Calculated properties

Within HSE06@PBE, BaBiCl8La [C2] (+2% uniaxial strain parallel to [010]) is found to have a calculated energy band gap of 4.43 eV.

β1-NiZn [P4/mmm] (+3% uniaxial strain along [100]) was studied in PBEsol, where its calculated energy band gap equals 0.00 eV.

In the lab, unstrained SiO2 (α-quartz, P3121) shows a band gap of 8.9 eV. Within PBE, SiO2 [P6222] (-2% biaxial strain in the (0001) plane) is found to have a calculated energy band gap of 5.55 eV.

HfIn2MgO6 [P-3m1] (+2.25% uniaxial strain parallel to [11-20]) was studied in r2SCAN, where its calculated energy band gap equals 1.94 eV.

Within GFN1-xTB (tight binding), CGeSi2 [P-4m2] (+1.6% uniaxial strain parallel to [110]) is found to have a calculated energy band gap of 0.00 eV.

In experiments on GeTe (R3m), the band gap is 0.6 eV (distorted rock salt). α-GeTe [R3m] was studied in vdW-DF-cx, where its calculated energy band gap equals 0.57 eV.

As measured, GaAl3O6 (alloy, R-3c) has a band gap of 7.88 eV (film, XPS energy-loss onset). GaAl3O6 [R3] was studied in GW (G0W0@PBE), where its calculated energy band gap equals 7.36 eV.

NaO2Sb [P4mm] (-2% (110) biaxial strain) was studied in MS2, where its calculated energy band gap equals 1.06 eV.